WZrS2Te2 [P-6m2, #187], (0001) biaxial strain, ε∥ = +1.5%, ε⊥ = 0 by LDA -> calculated band gap 0.00 eV
CsInTe3 [P21/c, #14] by r²SCAN+D3(BJ) -> calculated band gap 1.40 eV
ScYBiAlO6 [R3, #146] by r²SCAN0 -> calculated band gap 4.63 eV
PbZnSTe [P4/mmm, #123], under 1.5 GPa by PBEsol -> calculated band gap 0.00 eV
delafossite LuAgO2 [R-3m], at 1.5 GPa by r²SCAN -> calculated band gap 2.51 eV
GaAl2N3 [Immm, #71], uniaxially strained by -0.8% along [100] by r²SCAN -> calculated band gap 3.33 eV [observed: GaAl2N3 (alloy, P63mc): band gap = 4.87 eV (film, optical transmittance and reflectance)]
S [Cmmm, #65] by r²SCAN -> calculated band gap 0.00 eV [observed: S (native sulfur, Fddd): band gap = 2.6 eV (approximate)]
ordered WSe0.25Te1.75 [P3m1, #156], uniaxially strained by -2% along [1-100] by HSE06@PBE -> calculated band gap 0.96 eV
dhcp Fe [P63/mmc] by PBEsol (remark: doubtful) -> calculated band gap 0.00 eV [observed: Fe (Im-3m): band gap = 0 eV (a metal, no gap)]
Sc2TiNbAg4 [Pmm2, #25] by PBEsol -> calculated band gap 0.00 eV
GdYTe2 [P-6m2, #187] by PBEsol -> calculated band gap 0.00 eV
MoCrSi2 [P21], -1.6% biaxial strain in the (100) plane by r²SCAN -> calculated band gap 0.00 eV